First-principles data

Compound	Space group	Case	Theory	Computed VBM–CBM gap [eV]	expt.
ordered In<sub>0.25</sub>Ga<sub>0.5</sub>Al<sub>0.25</sub>Sb	No. 156	-	GW (G0W0 from HSE06)	0.78	-
zinc-blende BP	-	ε<sub>biax</sub> = -3.6% in the (111) plane	PBEsol+D3(BJ)	0.64	unstrained BP (F-43m): band gap 2.0 eV (300 K)
SC16 GaAs	-	-	r2SCANh	0.16	GaAs (phase not stated): band gap 1.42 eV (crystalline material)
Ge2SnS3Se3	P3m1	-	HLE17	0.27	-
Lu<sub>2</sub>Zr<sub>2</sub>Ag	No. 139	-	HSE03	0.00	-
ordered Cs<sub>0.5</sub>Rb<sub>2.5</sub>AuBr<sub>2</sub>	No. 12	ε<sub>biax</sub> = -0.5% in the (001) plane	DSH+SOC	4.76	-
Bi<sub>2</sub>TlO<sub>4</sub>F	No. 12	-	HSE06	2.64	-
ZrC	No. 191	at the lattice parameters of ZrO	HSE06	0.00	-